First-principles data

Sr2GeSe4 (P21); HSE06 hybrid DFT; calculated direct gap E_g^dir: 2.60 eV; bandgap calculated with spin–orbit coupling (SOC): 2.53 eV; vs measured: Sr2GeSe4 (Ama2): band gap = 2.0 eV (optical)
Pu2Hf2O5S2 (I4/mmm); HSE06 hybrid DFT; calculated E_gap: 1.00 eV
hexagonal CoIr₂ (P6̄2m, No. 189); r2SCAN meta-GGA; net spin moment: 0.00 μB per atom
tetragonal Ru₂HfAl (P4/mmm, No. 123); r2SCAN meta-GGA; shortest Ru–Al bond length: 2.65 Å; shortest Ru–Hf bond length: 2.75 Å
tetragonal CsRbPaO₄ (I4mm, No. 107); r2SCAN meta-GGA; net spin moment: 0.00 μB per atom
orthorhombic TlNCl (Immm, No. 71); r2SCAN+rVV10; average Tl Bader charge: 0.72 e; average N Bader charge: -0.02 e; average Cl Bader charge: -0.70 e
triclinic K₂TlTiBr₆ (P1̄, No. 2); HSE06 hybrid DFT; calculated E_gap: 2.51 eV
La2Sc2O5 (Imma); r2SCAN meta-GGA; interband imaginary permittivity ε″ at 0.5 eV: 6.0; interband imaginary permittivity ε″ at 0.75 eV: 4.6; interband imaginary permittivity ε″ at 1 eV: 5.1; interband imaginary permittivity ε″ at 1.25 eV: 3.4; interband imaginary permittivity ε″ at 1.5 eV: 3.5; interband imaginary permittivity ε″ at 2 eV: 2.9
orthorhombic V₁₂ZnGa₃ (Pmmm, No. 47); r2SCAN meta-GGA; mean atomic volume: 13.5 Å³ per atom
tetragonal Zr₄O₅N₂ (I4cm, No. 108); r2SCAN meta-GGA; compression modulus: 228 GPa
rhombohedral TbNi₁₂B₆ (R3̄m, No. 166); r2SCAN meta-GGA; Tb 5d orbital occupancy per atom: 2.0; Tb 5d-band center vs. E_F (occupied states): -3.22 eV; Ni 3d orbital occupancy per atom: 8.8; Ni 3d-band center vs. E_F (occupied states): -2.53 eV; B 2p orbital occupancy per atom: 2.7; B 2p-band center vs. E_F (occupied states): -4.71 eV
orthorhombic Na₃Sr₂EuSb₂As (Amm2, No. 38); r2SCAN+rVV10 shifted to the HSE06 gap; calculated absorption onset energy minus bandgap: 0.00 eV; direct optical absorption onset E_onset at 10 μm⁻¹: 3.09 eV; α at 589 nm (direct transitions only): 4.7 per μm; ideal solar cell efficiency η (thickness L = 0.5 μm, direct absorption): 31.5 %